* HfIr$_3$ (#221), [001]–[110] shear strain: +1.5%: r2SCAN meta-GGA calculated band gap 0.00 eV
* Li$_7$Zn (#225): PET-OMAD-S (machine-learned potential) volume 17.6 Å³ per atom
* HfTa$_5$N$_6$ (#187): r2SCAN+SOC formation energy -1.32 eV per atom
* CsRb$_2$KF$_4$ (#44), fixed CsRb$_2$AgF$_4$ cell: PBE0 calculated band gap 7.53 eV
* Ga5P2AsSb2 (I-4m2): r2SCAN meta-GGA lowest optical phonon at the zone centre (negative if imaginary) 50.05 cm⁻¹
* hexagonal boron nitride, [1-100]–[0001] shear strain: +1.5%: rev-vdW-DF2 (remark: doubtful: the cell isn't fully relaxed; without LO-TO splitting) highest zone-center phonon frequency 1353 cm⁻¹ [lab value: unstrained BN (hexagonal, AA' stacking, P63/mmc): highest zone-centre phonon 1367 cm⁻¹ (infrared spectroscopy)]
* Sr$_2$PtH$_4$ (#139), (001) in-plane biaxial strain of +2%, no out-of-plane cell relaxation: vdW-DF3-opt1 calculated band gap 1.20 eV
* In$_2$Al$_5$As$_4$P$_3$ (#160), (0001) biaxial strain, ε = +1%: r2SCAN meta-GGA calculated band gap 1.39 eV
* In4PAs2Sb (R3m): DFT (PBEsol) (remark: without LO-TO splitting) highest zone-center phonon frequency 302 cm⁻¹
* Hf$_6$ZrTiRh$_4$ (#107): DFT (PBEsol) formation energy -0.59 eV per atom
* Ba$_2$CuAuO$_4$ (#123), (100) biaxial strain, ε = -1%: DFT (PBEsol) spin polarisation near the Fermi level -24.30 %, largest spin moment on one atom 0.135 μB, energy relative to the unstrained cell 1.534 meV/atom, mean in-plane stress, positive in tension -1.479 GPa
* YBi$_3$O$_2$S$_4$ (#8): SevenNet-0 (machine-learned potential) volume 21.4 Å³ per atom
* SrVO2 (C2/m): HSE06 hybrid DFT calculated band gap 2.66 eV
* Ag$_2$ScF$_5$ (#71), fixed Ag$_2$AlF$_5$ cell: r2SCAN+D3(BJ)-ATM (remark: without LO-TO splitting) highest zone-center phonon frequency 872 cm⁻¹
* Sr2Si3GeO10 (P-1): rigid-ion Morse (force field) volume 11.5 Å³ per atom
* Ba$_3$La$_3$AlGa$_2$Si$_3$ (#5): mBEEF calculated band gap 0.00 eV